Computed values

- Ni2SSe [P-6m2], at 4.5 GPa: PET-MAD-S 1.6 (machine-learned potential) lowest zone-centre optic mode frequency (negative when imaginary) 108.2 1/cm
- chalcopyrite magnesium silicon nitride: DFT-r2SCAN lowest zone-centre optic mode frequency (negative when imaginary) 304.5 1/cm
- HgZn2SeTe2 [P3m1]: PET-OMat-S (machine-learned potential) lowest zone-centre optic mode frequency (negative when imaginary) 12.60 1/cm
- Cu2CoSe3 [P-6m2]: MACE-MPA-0 (machine-learned potential) lowest zone-centre optic mode frequency (negative when imaginary) -96.52 1/cm
- YScInN3 [Imm2]: MACE-MPA-0+D3(BJ) (machine-learned potential) lowest zone-centre optic mode frequency (negative when imaginary) 127.0 1/cm
- TiW [Cmmm], [010], [100] shear strain component = +1.2%: DFT-PBE lowest zone-centre optic mode frequency (negative when imaginary) 145.5 1/cm
- KNbCl6 [F-43m], +2.4% biaxial strain in the (001) plane, other dimensions held: PBE+D3(BJ) lowest zone-centre optic mode frequency (negative when imaginary) -29.92 1/cm
- AlInN2 [R-3m], +0.75% uniaxial deformation along [0001]: DFT (LDA) lowest zone-centre optic mode frequency (negative when imaginary) 184.3 1/cm, mean clamped-ion dielectric constant 7.142
- CrZr3N4 [R-3m]: MACE-MPA-0 (machine-learned potential) lowest zone-centre optic mode frequency (negative when imaginary) 97.33 1/cm
- InGaAlP3 [P3m1]: DFT-r2SCAN lowest zone-centre optic mode frequency (negative when imaginary) 61.09 1/cm
- Ge3Si [P-6m2], -3% uniaxial deformation along [0001]: GFN1-xTB (tight binding) lowest zone-centre optic mode frequency (negative when imaginary) 42.14 1/cm
- zincblende aluminum phosphide, (001)-plane biaxial strain: +0.8%: DFT-r2SCAN lowest zone-centre optic mode frequency (negative when imaginary) 434.7 1/cm
- YGaAl2N4 [P3m1]: DFT-PBE lowest zone-centre optic mode frequency (negative when imaginary) 62.74 1/cm, mean clamped-ion dielectric constant 6.038, long-wavelength refractive index n_∞ averaged over polarisation directions 2.457, extraordinary minus ordinary refractive index -0.113
- NbSSe, ultrathin sheet, both in-plane lattice constants changed by +3%: DFT-r2SCAN lowest zone-centre optic mode frequency (negative when imaginary) 143.2 1/cm
- copper aluminum ditelluride (CuAlTe2) [R-3m]: DFT-PBE lowest zone-centre optic mode frequency (negative when imaginary) 50.34 1/cm
- RbSbF6 [R-3], on the lattice of RbAsF6: DFT-PBEsol lowest zone-centre optic mode frequency (negative when imaginary) 72.44 1/cm, mean clamped-ion dielectric constant 2.136, long-wavelength refractive index n_∞ averaged over polarisation directions 1.462, extraordinary minus ordinary refractive index 0.016
- Ti3Nb3Al2C4 [P3m1]: PET-OMAD-S (machine-learned potential) lowest zone-centre optic mode frequency (negative when imaginary) 69.02 1/cm
- hafnium nitride bromide (HfNBr), ultrathin sheet, both in-plane lattice constants changed by +1%: DFT-PBEsol lowest zone-centre optic mode frequency (negative when imaginary) 48.73 1/cm
- 1T-tantalum diselenide [P-3m1], (0001) plane strained biaxially by -2.25%, remaining dimensions unchanged: DFT (LDA) lowest zone-centre optic mode frequency (negative when imaginary) 161.4 1/cm
- MoNb7N8 [P2/m]: PET-OMat-S (machine-learned potential) lowest zone-centre optic mode frequency (negative when imaginary) -212.3 1/cm
- TiMoN [I-4m2]: PET-OMAD-S (machine-learned potential) lowest zone-centre optic mode frequency (negative when imaginary) 183.5 1/cm
- CaPbF4 [R-3m], (0001) plane strained biaxially by +2%, remaining dimensions unchanged: DFT-PBEsol lowest zone-centre optic mode frequency (negative when imaginary) 79.98 1/cm, mean clamped-ion dielectric constant 2.857, long-wavelength refractive index n_∞ averaged over polarisation directions 1.690, extraordinary minus ordinary refractive index -0.003
- SnSeTe, ultrathin sheet, both in-plane lattice constants changed by +1.2%: DFT-r2SCAN lowest zone-centre optic mode frequency (negative when imaginary) 86.45 1/cm
- CaF2 [Pnnm]: DFT-PBEsol lowest zone-centre optic mode frequency (negative when imaginary) 47.62 1/cm, mean clamped-ion dielectric constant 2.123, long-wavelength refractive index n_∞ averaged over polarisation directions 1.457 [experiment: CaF2 (fluorite, Fm-3m): electronic permittivity = 2.05 (300 K, FT-IR reflectivity and transmittance with Lorentz fit), refractive index = 1.434 (visible light)]
- defect chalcopyrite zinc aluminum selenide, under uniaxial strain of -3% in the [001] direction, other dimensions fixed: DFT-r2SCAN lowest zone-centre optic mode frequency (negative when imaginary) 86.43 1/cm
- Ti2GaAl [Cmmm], -0.75% uniaxial deformation along [010]: DFT-PBE lowest zone-centre optic mode frequency (negative when imaginary) 119.0 1/cm
- NbW2 [I4/mmm], (001)-plane biaxial strain: +1.6%: PET-MAD-S 1.6 (machine-learned potential) lowest zone-centre optic mode frequency (negative when imaginary) 133.1 1/cm
- γ-TiAl [P4/mmm], at 9 GPa: DFT-PBEsol lowest zone-centre optic mode frequency (negative when imaginary) 296.9 1/cm
- ZrNbCN [P4/mmm]: DFT-PBE lowest zone-centre optic mode frequency (negative when imaginary) 191.0 1/cm
- In5PAs4 [I-4]: PBE+D3(BJ) lowest zone-centre optic mode frequency (negative when imaginary) 57.11 1/cm
- SiSn [P6_3mc]: PET-MAD-S 1.6 (machine-learned potential) lowest zone-centre optic mode frequency (negative when imaginary) 53.71 1/cm
- Ti3TaCo12 [R-3m]: MACE-MPA-0 (machine-learned potential) lowest zone-centre optic mode frequency (negative when imaginary) 84.74 1/cm